CoNiCu$_2$ [P3m1, No. 156], -1% (0001) biaxial strain / PBE / volume: 11.3 Å³ per atom
KSrZrNbO$_6$ [P4/nmm, No. 129], +0.75% (001) biaxial strain / r2SCAN (remark: doubtful) / electron effective mass: 0.47 electron masses
InGaO2 [P63/mmc] / PBEsol / formation energy: -1.50 eV per atom
CoNi$_2$WO$_6$ [R3, No. 146], at 2 gigapascals / PBE / calculated band gap: 0.00 eV
aluminium tantalate (AlTaO$_4$) [Cmmm, No. 65], at 9 gigapascals / r2SCAN / volume: 10.0 Å³ per atom; vs measured: AlTaO4 (C2/m) at ambient pressure: volume = 11.73 Å³/atom (diffraction)
GaAlP$_2$ [P$\bar{4}$m2, No. 115] / PET-MAD-S 1.6 (machine-learned potential) / volume: 20.4 Å³ per atom
InGaSe$_2$, 2D sheet / LDA (remark: doubtful) / electron affinity: 4.52 eV
Ti6GaPb [P-6m2], at 2 GPa / PBE / lattice constant a: 5.815 Å / lattice constant c: 4.713 Å / density: 6.788 g/cm³ / mean distance to the nearest neighbour: 2.871 Å / shortest distance from Ga to its first shell of neighbours: 2.883 Å / longest distance from Ga to its first shell of neighbours: 2.908 Å
HfTiC$_2$ [R$\bar{3}$m, No. 166], -0.75% (0001) biaxial strain / PET-OMat-S (machine-learned potential) / volume: 11.3 Å³ per atom
LaBiFe$_2$O$_6$ [R32, No. 155] / PBE / density of states within about 0.2 eV of the Fermi level: 0.508 states/eV per atom / spin polarisation near the Fermi level: -57.38 % / largest spin moment on one atom: 2.823 μB
alpha-chromium metal / PBE / elastic constant C44: 98.23 GPa / Poisson's ratio (Hill average): 0.291 / longitudinal speed of sound in a polycrystal: 7.580 km/s / transverse speed of sound in a polycrystal: 4.117 km/s / elastic Debye temperature: 607.7 K; vs measured: C44 = 100.8 GPa (bcc, single crystal, 298 K), Poisson's ratio = 0.21 (isotropic), longitudinal speed of sound = 6.608 km/s (polycrystal, 293 K), transverse speed of sound = 4005 m/s (293 K), Debye temperature = 630 K (compiled low-temperature limit)
WMoS$_2$Se$_2$, 2D sheet, +0.8% equibiaxial in-plane strain / Stillinger-Weber (force field) / energy relative to the unstrained cell: 1.636 meV/atom / mean in-plane stress, positive in tension: 1.081 N/m
rutile-type tungsten dioxide / LDA (VWN) / density of states within about 0.2 eV of the Fermi level: 0.316 states/eV per atom
BiSb$_3$Se$_2$Te$_4$ [R3m, No. 160], -1.5% (0001) biaxial strain / PBE+D3(BJ) / lattice constant c: 59.80 Å / density: 6.934 g/cm³ / mean distance to the nearest neighbour: 2.988 Å / shortest distance from Bi to its first shell of neighbours: 3.028 Å / longest distance from Bi to its first shell of neighbours: 3.058 Å / strain normal to the (0001) plane: 1.657 %
ScAuGe [P63mc], +1% biaxial strain in the (11-20) plane / PET-OMAD-S (machine-learned potential) / energy relative to the unstrained cell: 1.631 meV/atom / mean in-plane stress, positive in tension: 1.391 GPa
InGa$_5$Se$_6$ [Cm, No. 8] / LDA (remark: doubtful: it includes the strain energy of another functional's geometry) / formation energy: -0.53 eV per atom